At the vdW-DF-C09 level, Cs2SnTe4Zn [I-42m] shows a lowest zone-center optical phonon frequency (negative if imaginary) of 30.36 cm^-1.
According to hybrid DFT (HSE06), Be2Li3NaS4 [Cm] (at 4 gigapascals) has a theoretical band gap Eg of 5.1 eV.
According to DFT-PBEsol, AuBa2Ca [P4/mmm] (lattice parameters set to Ba2SrAu values) has a density of states within about 0.2 eV of the Fermi energy of 1.094 states/eV per atom, an average Fermi velocity of 3.128 10⁵ m/s, a directionally averaged bare plasma frequency of 3.023 eV, an in-plane Drude plasma frequency of 3.056 eV, a Drude plasma energy ħω_p along the c axis of 2.957 eV and an orientationally averaged ρλ figure of merit of 20.37 10⁻¹⁶ Ω m².
According to DFT (LDA), foordite Nb2O6Sn has a volume of 12 Å³ per atom. Measurements on it find a volume of 12.87 Å³/atom (diffraction).
At the PET-OMAD-S+D3(BJ) (machine-learned potential) level, AlB2N2P [I-4m2] (remark: without LO-TO splitting) shows a top zone-centre optical mode of 904 cm^-1.
At the hybrid DFT (HSE06) level, K3AgBr3I [Cm] shows a theoretical lowest direct bandgap of 4.113 eV, a G_Hill of 6.33 GPa, a Young's modulus E in the Hill approximation of 16.23 GPa, a Hill-averaged Poisson ratio of 0.281, a longitudinal wave speed cL in a polycrystal of 2.514 km s⁻¹ and a polycrystalline transverse sound velocity of 1.387 km s⁻¹.
According to PBEsol+D3, AgSbSn [F-43m] has a formation energy of 0.1 eV/atom.
According to DFT (LDA), I4In2Se [I4/mmm] has a volume of 36 Å³ per atom.
At the PET-OMat-S+D3(BJ) (machine-learned potential) level, δ-GaSe [P63mc] (+2% uniaxial strain along [1-100], other dimensions held) shows a lowest zone-center optical phonon frequency (negative if imaginary) of 11.81 cm^-1.
According to DD-RSH-CAM, YScInN3 [P3m1] (-3% biaxial strain in the (0001) plane, other dimensions held) has a theoretical band gap Eg of 2.1 eV.
According to DFT-PBEsol, rutile HfO2 [P42/mnm] (+1% biaxial strain in the (001) plane) has a lowest zone-center optical phonon frequency (negative if imaginary) of 96.97 cm^-1, an isotropic average of the lattice thermal conductivity tensor at 300 K of 23.92 W m⁻¹ K⁻¹, a phonon thermal conductivity κph in the plane normal to c at 300 K of 19.78 W m⁻¹ K⁻¹, a c-axis lattice thermal conductivity at 300 K of 32.20 W m⁻¹ K⁻¹ and a Tr(κL)/3 at 300 K with zero isotopic mass variance of 24.06 W m⁻¹ K⁻¹. Experiment gives unstrained HfO2 (monoclinic, P21/c) a thermal conductivity of 1.14 W/(m K). Experiment gives unstrained HfO2 (phase not stated) a thermal conductivity of 1.14 W/(m K) (298 to 698 K).
At the DFT-PBEsol level, MgNi2Ga [P4/mmm] shows a lowest zone-center optical phonon frequency (negative if imaginary) of 163.9 cm^-1, an ab-plane electron-phonon resistivity at 300 K of 7.494 μΩ cm, a ρc (phonon-limited, 300 K) of 9.741 μΩ cm, an electron-phonon coupling strength λ of 0.316 and an average distance an electron travels between collisions at 300 K of 12.92 nm.
At the DFT-PBEsol level, CaMgS2 [Cmcm] shows a formation energy of -1.7 eV/atom.
According to hybrid DFT (HSE06), AlAsGa2Sb2 [Imm2] (remark: doubtful) has a conduction-band effective mass of 0.07 m0.
At the PET-MAD-S 1.6 (machine-learned potential) level, BN [F-43m] ([001] axis strained uniaxially by -2.4%) shows a volume of 6 Å³ per atom. Experiment gives unstrained BN (F-43m) a volume of 5.91 Å³/atom (diffraction).
At the DFT (r2SCAN) level, Al6InN7 [R3m] ([0001] axis strained uniaxially by +0.5%) shows an elastic strain energy of 0.359 meV per atom and a uniaxial stress σ (positive in tension) of 2.075 GPa.
At the SevenNet-l3i5 (machine-learned potential) level, AsCTi2 [P63/mmc] (remark: doubtful: it relaxed to a cell whose proportions differ from the given one's by over 8%) shows a c44 of 79.89 GPa, a Hill-averaged Poisson ratio of 0.280, a longitudinal wave speed cL in a polycrystal of 6.343 km s⁻¹, a polycrystalline transverse sound velocity of 3.507 km s⁻¹ and a θD^el of 491.2 K.
According to BEEF-vdW, In3AlAs3Sb [Pmm2] (at 2 GPa) has a volume of 29 Å³ per atom.
According to DFT-PBEsol, Ta2PtGa3 [R-3m] has a volume of 15 Å³ per atom.
At the PET-OMAD-S (machine-learned potential) level, half-Heusler AsIrTi shows a G_Hill of 49.02 GPa, a Young's modulus E in the Hill approximation of 133.0 GPa, a c11 of 196.9 GPa, a c12 of 132.8 GPa, a c44 of 65.15 GPa and a Hill-averaged Poisson ratio of 0.356.
According to HSE06+D3(BJ), P4Se3 [Pnma] has a lowest zone-center optical phonon frequency (negative if imaginary) of 27.18 cm^-1.
At the rVV10 level, GeTi2 [P4/nmm] (remark: doubtful: it includes the strain energy of another functional's geometry) shows an energy per atom referenced to the P-62m structure of 28.40 meV per atom.
According to PET-OMAD-S (machine-learned potential), Au4LaZn [F-43m] has a lowest zone-center optical phonon frequency (negative if imaginary) of -25.20 cm^-1.
According to DFT (r2SCAN), FeMnNb4Ta4 [Cmmm] ([010] axis strained uniaxially by +0.8%) has a lowest zone-center optical phonon frequency (negative if imaginary) of 77.92 cm^-1.